Simulation summary

r²SCAN+SOC run on P3SSc4 [Cmmm] finished: volume = 18.5 Å³ per atom
DFT-LDA run on B8 magnesium telluride, -1.5% biaxial strain in the (11-20) plane finished: volume = 25.2 Å³ per atom; vs measured: unstrained MgTe (P63mc): volume 33.00 Å³/atom (diffraction)
DFT-LDA run on FeNiPt2 [P4/mmm], -0.5% biaxial strain in the (001) plane finished: magnetic moment = 1.11 μB per atom
DFT (PBEsol) run on HfPtZn [P-62m] finished: formation energy = -0.81 eV per atom
rSCAN run on SeSiZr3 [Cmcm], +1.6% biaxial strain in the (001) plane finished: density of states within about 0.2 eV of the Fermi level = 0.553 states/eV per atom
r2SCAN meta-GGA run on F6NiSc [P-1], on the lattice of ScPtF6 finished: largest spin moment on one atom = 2.257 μB
DFT (PBEsol) run on Au2CaPt [P4/mmm] (remark: without LO-TO splitting) finished: highest zone-center phonon = 250 cm⁻¹
TM run on Ag2SSiTe3Zn [Cm] finished: electron effective mass = 0.27 electron masses
HSE06 hybrid DFT run on LiPbPdY [F-43m], on the lattice of LiYPdSn finished: calculated smallest direct gap = 1.019 eV
r2SCAN meta-GGA run on Ti3Ru [Immm] (remark: without LO-TO splitting) finished: highest zone-center phonon = 282 cm⁻¹
r2SCAN meta-GGA run on Cd3S2Te [C2] (remark: doubtful: the cell and its end members may not have kept one structure) finished: energy of mixing from CdTe and CdS in the P3121 structure = 34.20 meV/atom
HSE06 hybrid DFT run on LaY3O8 [Cm] finished: highest zone-centre vibration of the computed cell = 919.0 cm⁻¹, energy of mixing from LaO2 and YO2 in the Amm2 structure = 5.305 meV/atom
HSE06 hybrid DFT run on CuGa3As2Se2 [P-4m2], at 1.5 GPa finished: lattice constant a = 3.963 Å, lattice constant c = 11.26 Å, density = 5.452 g/cm³, mean distance to the nearest neighbour = 2.424 Å, shortest distance from Ga to its first shell of neighbours = 2.430 Å, longest distance from Ga to its first shell of neighbours = 2.443 Å
HSE06 hybrid DFT run on MgCd3Hg2S6 [P3m1] finished: lowest optical phonon at the zone centre (negative if imaginary) = 23.59 cm⁻¹
evGW@r²SCAN run on Cl4K2O2Ru [I4/mmm] finished: calculated smallest direct gap = 5.090 eV
r²SCAN-L run on IrRhSiZn [F-43m] finished: calculated band gap = 0.00 eV
HSE06 hybrid DFT run on AsBrZn2 [P-4m2] finished: calculated band gap = 2.08 eV
DFT (PBEsol) run on NiY [Pm-3m] finished: volume = 18.5 Å³ per atom; vs measured: NiY (Pnma): volume 20.34 Å³/atom (diffraction)
HSE06+D3(BJ) run on indium monosulfide (InS) [F-43m] finished: calculated band gap = 0.00 eV; vs measured: InS (Pnnm): band gap 1.9 eV (single crystal, 300 K, optical measurements)
HSE06 hybrid DFT run on LaRh2P2 [I4/mmm] (remark: without LO-TO splitting) finished: highest zone-center phonon = 376 cm⁻¹
r²SCAN-L run on AuPd2Sn2 [P3m1] finished: formation energy = -0.32 eV per atom
BEEF-vdW run on AuLa2Rh [Amm2] finished: density of states within about 0.2 eV of the Fermi level = 0.739 states/eV per atom, mean Fermi velocity = 4.213 10⁵ m/s
SevenNet-l3i5 (machine-learned potential) run on L12 Pd3Ti, +2% biaxial strain in the (001) plane finished: energy relative to the unstrained cell = 7.021 meV/atom, mean in-plane stress, positive in tension = 3.571 GPa
WC run on Pt3SiGe [Cmcm] (remark: doubtful: it includes the strain energy of another functional's geometry) finished: energy of mixing from Pt3Ge2 and Pt3Si2 in the Cmcm structure = -13.43 meV/atom
TM run on cobalt monoxide (CoO) [R3m] (remark: doubtful: the gap is so narrow that the bands may be crossed or inverted) finished: calculated band gap = 0.12 eV
DFT (PBEsol) run on gamma-CuTi-type AgTi, +2.4% shear strain between [100] and [001] finished: calculated band gap = 0.00 eV
MACE-MPA-0 (machine-learned potential) run on ordered Al0.5In0.5P0.25As0.25Sb0.5 [Cm], -1% uniaxial strain along [100] finished: energy relative to the unstrained cell = 0.672 meV/atom, uniaxial stress, positive in tension = -0.761 GPa
DFT (PBEsol) run on RbHS [Cmcm], -1% biaxial strain in the (001) plane (remark: without LO-TO splitting) finished: highest zone-center phonon = 2530 cm⁻¹
WC run on Lu2TaNbO8 [P2] finished: hole mass (harmonic mean over directions) = 1.756 m_e
r2SCAN meta-GGA run on Al4As3Sb [Pmm2], -0.5% biaxial strain in the (001) plane finished: longest distance from Al to its first shell of neighbours = 2.635 Å, strain normal to the (001) plane = 0.474 %
mBEEF run on gold(III) phosphate (AuPO4) [I-4] finished: electron effective mass = 2.69 electron masses
HSE06 hybrid DFT run on AgInIrMg [F-43m] finished: bulk modulus = 124 GPa